First-principles data

CuAl (Pmma, No. 51), fixed AgAl cell by r²SCAN -> mean distance to the nearest neighbour 2.763 Å, mean distance from the Cu site to its 12 nearest neighbours 2.846 Å
B3 ZnO, -1.2% uniaxial strain parallel to [001] by PBEsol0 -> calculated smallest direct gap 3.043 eV, energy relative to the unstrained cell 0.311 meV/atom, uniaxial stress, positive in tension -0.706 GPa; vs observed: unstrained ZnO (zinc blende, F-43m): band gap = 3.27 eV
MnAlSn (Pnma, No. 62), (001) in-plane biaxial strain of -1.6% by PBEsol -> energy relative to the unstrained cell 4.249 meV/atom, mean in-plane stress, positive in tension -2.847 GPa
Cu$_{2}$ScInW$_{4}$O$_{16}$ (C2, No. 5) by HSE06 -> density 7.534 g/cm³, mean distance to the nearest neighbour 1.872 Å, lattice constant a 9.667 Å, lattice constant b 11.76 Å, lattice constant c 4.956 Å, β of the conventional cell 90.92 °
Be$_{3}$ZnSe$_{4}$ (P$\bar{4}$3m, No. 215), at 4 gigapascals by r²SCAN -> lattice constant a 5.213 Å, density 4.786 g/cm³, mean distance to the nearest neighbour 2.241 Å, shortest distance from Be to its first shell of neighbours 2.223 Å, longest distance from Be to its first shell of neighbours 2.223 Å, change in volume -4.648 %
Sn$_{3}$Mg$_{3}$Se$_{5}$Te (P3m1, No. 156) by PBEsol -> mean electron effective mass 0.66 m_e
ordered Ga$_{0.75}$Al$_{0.25}$P (P$\bar{4}$m2, No. 115), (001) in-plane biaxial strain of -1.5% by BEEF-vdW -> volume 20.6 Å³/atom
Zr$_{3}$Pd$_{4}$P$_{4}$ (I$\bar{4}$2m, No. 121) by PET-OMAD-S (machine-learned potential) -> volume 16.9 Å³/atom
CoAsO$_{4}$ (C2/m, No. 12), at 4 gigapascals by r2SCAN+D3(BJ) (remark: without LO-TO splitting) -> highest zone-center phonon frequency 702 cm-1
NiRe$_{2}$O$_{8}$ (P$\bar{3}$m1, No. 164) by SCAN+rVV10 -> calculated band gap 3.16 eV
alpha-Ti (P63/mmc) by HSE03 -> calculated band gap 0.00 eV; vs observed: band gap = 0 eV (a metal, no gap)
Al$_{5}$N$_{2}$P$_{3}$ (Imm2, No. 44) by r²SCAN -> lowest optical phonon at the zone centre (negative if imaginary) 129.3 cm⁻¹
Hf$_{4}$AsGaN$_{2}$ (P$\bar{6}$m2, No. 187) by PET-MAD-S 1.6 (machine-learned potential) (remark: without LO-TO splitting) -> highest zone-center phonon frequency 501 cm-1
ordered PbZnS$_{0.5}$Se$_{1.5}$ (R3m, No. 160), fixed Hg$_{2}$Zn$_{2}$SSe$_{3}$ cell by HSE06 -> calculated smallest direct gap 1.499 eV
LiInO$_{2}$ (P3m1, No. 156) by PBEsol (remark: doubtful) -> hole mass (harmonic mean over directions) 1.201 m_e
KHI$_{2}$ (R$\bar{3}$m, No. 166) by vdW-DF2 (remark: doubtful: it relaxed to a cell whose proportions differ from the given one's by over 8%) -> volume 44.5 Å³/atom
Hf$_{3}$CN$_{2}$ (Immm, No. 71) by OFR2 -> volume 11.7 Å³/atom
MoPt (Pmma, No. 51) by PBEsol -> volume 14.9 Å³/atom
rutile-type RuO$_{2}$, (110) in-plane biaxial strain of -1.5% by r²SCAN -> density of states within about 0.2 eV of the Fermi level 0.513 states/eV per atom, energy relative to the unstrained cell 10.69 meV/atom, mean in-plane stress, positive in tension -11.34 GPa
ScIrGa$_{5}$ (P4/mmm, No. 123) by HISS (remark: without LO-TO splitting) -> highest zone-center phonon frequency 270 cm-1
K$_{3}$TlF$_{4}$ (Pm$\bar{3}$m, No. 221) by HSE06+BSE -> binding energy of the lowest direct exciton 1.091 eV, energy of the lowest bright exciton 4.114 eV, refractive index at 589 nm with excitons 1.823
CrW$_{2}$ (C2/m, No. 12) by TPSS -> calculated band gap 0.00 eV
WRu$_{3}$ (Pm$\bar{3}$m, No. 221) by CHGNet 0.3.0 (machine-learned potential) -> volume 14.4 Å³/atom
CdBiO2I (I4mm) by r²SCAN -> calculated band gap 2.03 eV; vs observed: CdBiO2I (alloy, I4/mmm): band gap = 2.52 eV (nanostructure, optical absorption edge)